Simulation summary

| crystal | space group | case | method | remark | computed band gap [eV] | experiment |
|---|---|---|---|---|---|---|
| WRu | No. 123 | same cell size and shape as NbRu | PBEsol | - | 0.0 | unstrained WRu (phase not stated): band gap = 0 eV (a metal, no gap) |
| orthorhombic LaYO₃ | - | orthorhombic Pna2_1 symmetry before relaxation | PBEsol | - | 4.5 | - |
| TaWSSe₃ | No. 156 | under biaxial strain of -1.2% in the (112̄0) plane | rVV10 | - | 0.0 | - |
| Sr₂ZrRuO₆ | No. 12 | uniaxially strained by +0.75% along [100] | PBEsol | - | 0.0 | - |
| CsCl-type CsI | - | - | PBE | - | 3.7 | band gap = 6.2 eV |
| SrCaZr₂O₆ | No. 123 | - | HSE06@PBE | - | 5.2 | - |
| AlB₃N₂P₂ | No. 25 | - | PBEsol | - | 0.5 | - |
| MgZn₄O₅ | No. 160 | - | PBEsol | - | 0.9 | Mg0.2Zn0.8O (wurtzite, P63mc): band gap = 3.58 eV (film, 300 K, UV-Vis transmittance and reflectance) |
| SnGeSb₄Te₈ | No. 8 | - | PBEsol | - | 0.0 | - |
| PbZnSe2 | P3m1 | - | HSE06@PBE | - | 1.1 | - |
| NbO | No. 221 | - | r²SCAN+rVV10 | - | 0.0 | band gap = 0 eV (a metal, no gap) |
| PbGeTi₂O₆ | No. 107 | - | GW (G0W0@PBE) | - | 2.8 | - |
| Hf₄AuCu | No. 12 | under biaxial strain of -1% in the (001) plane | PBE | - | 0.0 | - |
| GeSi3 | Fmm2 | - | PW91 | doubtful: the gap is so narrow that the bands may be crossed or inverted | 0.1 | - |
| ScAlN₂ | No. 156 | - | MS2 | - | 3.4 | - |
| WMoSe₄ | No. 187 | +2% biaxial (0001) strain at constant perpendicular cell length | GW (G0W0@PBE) | doubtful: the step to a band edge, which was taken from another method's bands, may not hold here | 1.0 | Mo0.5W0.5Se2 (monolayer, P63/mmc): optical gap = 1.57 eV (monolayer, 300 K, photoluminescence) |
| ScZn₅ | No. 191 | - | PBEsol | - | 0.0 | - |
| cotunnite-type CaH2 | Pnma | - | WC | - | 2.9 | - |
| Al₄SbAs₃ | No. 215 | uniaxially strained by +3% along [001] | HSE06 | - | 1.3 | - |
| In4N3Cl3 | Cm | +1% biaxial strain in the (001) plane | PBEsol | doubtful: the gap is so narrow that the bands may be crossed or inverted | 0.1 | - |
| Cu₅ZnP₂BiAs | No. 38 | - | RPBE | - | 0.0 | - |
| vacancy-ordered double perovskite Cs₂SnCl₆ | - | under biaxial strain of +1.2% in the (001) plane | vdW-DF-cx | - | 2.2 | unstrained Cs2SnCl6 (Fm-3m): optical gap = 4.39 eV (powder, UV-vis absorption edge) |
| PbGeO4 | I41md | - | PBE | - | 0.0 | - |
| Mo₂STe₃ | No. 156 | under biaxial strain of +1% in the (0001) plane | rev-vdW-DF2 | doubtful: the gap is so narrow that the bands may be crossed or inverted | 0.1 | - |